Compound & Space group & System & Theory & Calculated energy band gap [eV] & experiment \\
\hline
HfCoGe2 & P4/nmm & - & HSEsol & 0.00 & - \\
LaPtNiIn2 & P4/nmm & - & DFT-PBEsol & 0.00 & - \\
Ga2B3NSb4 & R3m & - & BLYP & 0.00 & - \\
MnFe2PtNi4 & P4/mmm & - & hybrid DFT (HSE06) & 0.00 & - \\
TiCu2Al & P4/mmm & P4/mmm order with 33% unlike pairs & BEEF-vdW & 0.00 & - \\
ZnIn2GeO6 & R3 & - & evGW0@r2SCAN & 3.50 & - \\
MgTe & I-4m2 & keeping the MnTe lattice & HSE12s & 3.36 & unstrained MgTe (F-43m): band gap = 3.6 eV \\
IrCo & Pm-3m & keeping the IrAl lattice & hybrid DFT (HSE06) & 0.00 & - \\
NiAl3 & Pmmm & - & SCAN & 0.00 & NiAl3 (Pnma): band gap = 0 eV (metallic, no gap) \\
Pb5SnS5Se & Pm & +2% [100] uniaxial strain, lateral dimensions fixed & DFT-PBEsol & 0.00 & - \\
Rb2TeCl4Br2 & I4/mmm & - & DD-RSH-CAM & 4.13 & - \\
Li2TaBiO6 & R3 & - & DFT (r2SCAN) & 2.05 & - \\